DFT results

## ScSn3Si4 [Pm-3m, #221], on the lattice of ScSn3As4
DFT (r2SCAN) results
calculated bandgap: 0.00 eV

## Hf6CN5 [C2/m], +1.6% uniaxial strain along [100]
PET-OMAD-S (machine-learned potential) results
V/N: 11.6 Å3/atom

## CaSnPbCl6 [P312, #149]
DFT (PBE) results
electron band mass: 0.61 mₑ

## TaNbC [P3m1], +1.5% biaxial strain in the (10-10) plane
DFT (r2SCAN) results
cell length c: 15.11 Å
density ρ: 11.11 g cm⁻³
mean NN distance: 2.185 Å
shortest Nb–neighbor distance in the first coordination shell: 2.195 Å
longest Nb bond length in the first coordination shell: 2.220 Å
ε⊥ (normal to the (10-10) plane): -1.096 %

## ordered Ge0.5Si2.5N4 [Pm, #6]
GLLB-SC results
directional harmonic mean hole mass ⟨1/mh*⟩⁻¹: 1.180 mₑ

## ordered Cd0.75Zn0.25Se [P3m1, #156], +1.5% shear strain between [11-20] and [1-100]
WC results
calculated lowest direct bandgap: 0.631 eV

## C2Si3 [Cm, #8], -2.4% uniaxial strain along [100]
MACE-MPA-0 (machine-learned potential) results
V/N: 11.9 Å3/atom

## manganese chromite [I4_1md, #109]
DFT (LDA) results
magnetic moment: 0.00 μ_B/atom
measured: MnCr2O4 (spinel, Fd-3m): saturation moment per atom = 0.166 μB (0 K)

## SrCu4As2 [R-3m, #166], -1% biaxial strain in the (0001) plane
MS2 results
density of states within about 0.2 eV of the Fermi energy: 0.256 states/eV per atom

## wurtzite gallium(III) phosphide [P6_3mc, #186]
DFT (r2SCAN) results
energy relative to zinc blende: 9.62 meV/atom

## Al3GaO6 [R-3], R-3 order with 29% unlike pairs
DFT (PBEsol) results
V/N: 8.9 Å3/atom

## ordered GaP0.25As0.75 [P3m1, #156], at 6 GPa
GW (G0W0 from PBE) results
calculated lowest direct bandgap: 1.446 eV
measured: GaP0.25As0.75 (alloy, F-43m): band gap = 1.72 eV (film, photoluminescence)

## ZrTaNb4N6 [C2/m], -1% biaxial strain in the (100) plane
vdW-DF2 results
density of states within about 0.4 eV of the Fermi energy: 0.326 states/eV per atom

## phosphorus, two-dimensional (2D) nanosheet, -1.6% biaxial strain in its plane
vdW-DF-C09 results
valence band maximum below the vacuum level: 4.91 eV

## 1T-tin(IV) sulfide
DFT (LDA) results
remark: doubtful: it includes the strain energy of another functional's geometry
relative total energy (Fd-3m phase taken as zero): -5.85 meV/atom

## Hf3V3Al6C10 [P-3m1, #164]
PET-OMat-S (machine-learned potential) results
V/N: 11.1 Å3/atom

## In4Ga3As3Sb4 [Cm, #8]
WC results
remark: doubtful: it includes the strain energy of another functional's geometry
formation energy: -0.13 eV per atom

## ordered CdS0.1Se0.9 [Cm, #8]
SevenNet-0 (machine-learned potential) results
bulk elastic modulus: 45 GPa

## ordered Hf0.5Zr0.5GeO4 [P2, #3]
PBEsol+U results
electron band mass: 0.61 mₑ

## ordered Sn0.5Ge0.5O2 [Cmmm, #65], +3% uniaxial strain along [001], other dimensions held
DFT (PBE) results
strain energy Es: 11.50 meV/atom
uniaxial normal stress (compression negative): 10.93 GPa

## Ce3HfO8 [P4/mmm, #123]
hybrid DFT (HSE06) results
calculated lowest direct bandgap: 3.565 eV

## ordered In0.5Al0.5Bi [R-3m, #166], +3% uniaxial strain along [0001], other dimensions held
DFT (PBE) results
mean NN distance: 3.047 Å
shortest Al–neighbor distance in the first coordination shell: 2.970 Å
longest Al bond length in the first coordination shell: 2.970 Å

## monoclinic zirconium dioxide, -3% biaxial strain in the (001) plane
DFT (PBE) results
strain energy Es: 25.83 meV/atom
average in-plane normal stress (+ tensile, − compressive): -11.38 GPa

## C3Si5 [Cmm2]
DFT (PBEsol) results
V/N: 12.2 Å3/atom

## K2AuAlI6 [P4/mmm]
SevenNet-0 (machine-learned potential) results
formation energy: -0.91 eV per atom

## tantalum diantimonide [C2/m, #12]
DFT (PBEsol) results
density of states within about 0.4 eV of the Fermi energy: 0.204 states/eV per atom

## ZrOS [P-4m2]
DFT (LDA) results
remark: doubtful: it includes the strain energy of another functional's geometry
formation energy: -2.24 eV per atom

## tin tetrabromide [P2_1/c, #14], +2.25% shear strain between [010] and [001]
r2SCAN+D3(BJ) results
electron band mass: 0.73 mₑ

## ordered Sn0.25Si0.25Ge0.5O2 [C2/m, #12], C2/m order with 67% unlike pairs
DFT (r2SCAN) results
calculated bandgap: 2.68 eV

## SnGe5Te6 [Pm, #6]
DFT (PBE) results
calculated bandgap: 0.28 eV

## ordered TiPtGe0.5Si0.5 [R3m, #160]
DFT (PBEsol) results
electron band mass: 0.54 mₑ

## Hf3N2O3 [Cmcm, #63], -1.5% uniaxial strain along [100]
DFT (PBEsol) results
longest O bond length in the first coordination shell: 2.312 Å
mean lateral strain ε_lat: 0.527 %